First-principles data

A sheet of ZrSnSe4 was studied in DFT-r2SCAN, where its lowest zone-center optical phonon frequency (negative if imaginary) equals 28.48 cm⁻¹.
HfPd2 (space group I4/mmm) (+2.4% (001) biaxial strain, out-of-plane dimension fixed) was studied in PET-OMAD-S (machine-learned potential), where its lowest zone-center optical phonon frequency (negative if imaginary) equals 115.2 cm⁻¹.
hcp cobalt metal ((0001) biaxial strain, ε = -1.2%) was studied in MEAM (force field), where its lowest zone-center optical phonon frequency (negative if imaginary) equals 155.1 cm⁻¹.
Within PET-OMAD-S (machine-learned potential), InGaAsBi (space group Pmm2) is found to have a lowest zone-center optical phonon frequency (negative if imaginary) of 37.71 cm⁻¹.
cubic barium metatitanate (space group Pm-3m) was studied in DFT-PBEsol, where its lowest zone-center optical phonon frequency (negative if imaginary) equals -200.7 cm⁻¹, its direction-averaged optical dielectric constant equals 6.818, its directionally averaged long-wavelength refractive index equals 2.611 and its double refraction (n_e − n_o) equals 0.000. When BaTiO3 (Pm-3m) is measured, the refractive index is 2.4 (cubic, single crystal, approximate, above Curie point, interferometry). When BaTiO3 (P4mm) is measured, the electronic permittivity is 5.8 (from n squared). When BaTiO3 (tetragonal, P4mm) is measured, the size of the birefringence is 0.055 (single crystal, 298 K, negative, n_c - n_a = -0.055).
Within GFN1-xTB (tight binding), ordered In0.5Ga0.5N (space group P3m1) (+1.5% (0001) biaxial strain, out-of-plane dimension fixed) is found to have a lowest zone-center optical phonon frequency (negative if imaginary) of 79.67 cm⁻¹.
Within PET-OMat-S (machine-learned potential), CoNiCuAl3 (space group P4mm) is found to have a lowest zone-center optical phonon frequency (negative if imaginary) of 126.8 cm⁻¹.
ordered AlTe0.5Se0.5 (space group R3m) was studied in DFT (LDA), where its lowest zone-center optical phonon frequency (negative if imaginary) equals 55.56 cm⁻¹.
Mg2PBr (space group P3m1) ((0001) biaxial strain, ε = -2.4%) was studied in SevenNet-l3i5 (machine-learned potential), where its lowest zone-center optical phonon frequency (negative if imaginary) equals 73.28 cm⁻¹.
ordered Hf0.5Ti0.5Se2 (space group P-4m2) was studied in DFT-PBE, where its lowest zone-center optical phonon frequency (negative if imaginary) equals -86.55 cm⁻¹.
ordered Ge0.75Si0.25 (space group P3m1) (+3.6% shear, axes [1-100] and [0001]) was studied in DFT-PBE, where its lowest zone-center optical phonon frequency (negative if imaginary) equals 62.50 cm⁻¹.
Within revPBE, Hf3NbO8 (space group I-42m) is found to have a lowest zone-center optical phonon frequency (negative if imaginary) of -44.90 cm⁻¹.
ordered MgSe0.8Te0.2 (space group I-4m2) was studied in DFT-PBEsol, where its lowest zone-center optical phonon frequency (negative if imaginary) equals 41.45 cm⁻¹.
CsGeBrI2 (space group P4/mmm) was studied in rev-vdW-DF2, where its lowest zone-center optical phonon frequency (negative if imaginary) equals -106.6 cm⁻¹.
low cristobalite (silicon(IV) oxide) was studied in DFT-PBEsol, where its lowest zone-center optical phonon frequency (negative if imaginary) equals 43.92 cm⁻¹ and its direction-averaged optical dielectric constant equals 2.252. In the lab, it shows an electronic permittivity of 2.202 (along c).
Within PET-OMat-S (machine-learned potential), CoPtAgAl (space group F-43m) is found to have a lowest zone-center optical phonon frequency (negative if imaginary) of 130.6 cm⁻¹.
Hf3Si5C4Ge4 (space group Pm) was studied in PET-OMAD-S (machine-learned potential), where its lowest zone-center optical phonon frequency (negative if imaginary) equals 37.98 cm⁻¹.
Within PET-OMat-S (machine-learned potential), Hf2Nb (space group P-3m1) is found to have a lowest zone-center optical phonon frequency (negative if imaginary) of -68.03 cm⁻¹.
2H-niobium(IV) sulfide (at p = 8 GPa) was studied in rev-vdW-DF2, where its lowest zone-center optical phonon frequency (negative if imaginary) equals 27.15 cm⁻¹.
Within PET-OMat-S (machine-learned potential), hcp elemental rhodium (+2.4% axial strain in the [11-20] direction) is found to have a lowest zone-center optical phonon frequency (negative if imaginary) of 139.2 cm⁻¹.
Within DFT-PBEsol, ordered Mg0.5Zn0.5Te (space group P3m1) is found to have a lowest zone-center optical phonon frequency (negative if imaginary) of 36.78 cm⁻¹.
Within DFT-r2SCAN, spinel Y2CdS4 (space group Fd-3m) (+1.5% biaxial strain in the (001) plane) is found to have a lowest zone-center optical phonon frequency (negative if imaginary) of 59.37 cm⁻¹, a direction-averaged optical dielectric constant of 5.513 and a directionally averaged long-wavelength refractive index of 2.348.
Al2V3Mo3 (space group Pmm2) was studied in PET-OMat-S (machine-learned potential), where its lowest zone-center optical phonon frequency (negative if imaginary) equals 102.8 cm⁻¹.
SnTi3S8 (space group P-4) was studied in DFT-PBEsol, where its lowest zone-center optical phonon frequency (negative if imaginary) equals 54.42 cm⁻¹.
Within DFT-PBEsol, ordered PbZr0.5Ti0.5O3 (space group P4/mmm) is found to have a lowest zone-center optical phonon frequency (negative if imaginary) of -252.7 cm⁻¹ and a direction-averaged optical dielectric constant of 7.677. In experiments on PbZr0.5Ti0.5O3 (perovskite, P4mm), the electronic permittivity is 5.64 (film, spectroscopic ellipsometry).
Within r²SCAN+rVV10, 2H-chromium diselenide ((0001) biaxial strain, ε = -2%) is found to have a lowest zone-center optical phonon frequency (negative if imaginary) of 25.30 cm⁻¹.
Pb2OTe (space group P-4m2) was studied in rVV10, where its lowest zone-center optical phonon frequency (negative if imaginary) equals -173.8 cm⁻¹.
Within PBEsol+D3(BJ), ordered ZnTe0.25Se0.75 (space group P-43m) is found to have a lowest zone-center optical phonon frequency (negative if imaginary) of 59.01 cm⁻¹.
Within PET-OMat-S (machine-learned potential), Pd3Cu3Sb2 (space group Pmm2) is found to have a lowest zone-center optical phonon frequency (negative if imaginary) of 53.81 cm⁻¹.
Within DFT-PBE, ordered Cd0.5Hg0.5S (space group P-4m2) is found to have a lowest zone-center optical phonon frequency (negative if imaginary) of 35.95 cm⁻¹.
ordered Si0.5Ge0.5 (space group R3m) ((0001) biaxial strain, ε = +0.5%) was studied in DFT-PBE, where its lowest zone-center optical phonon frequency (negative if imaginary) equals 88.26 cm⁻¹.
Bi2FeGaO6 (space group R3) was studied in MACE-MPA-0 (machine-learned potential), where its lowest zone-center optical phonon frequency (negative if imaginary) equals 83.34 cm⁻¹.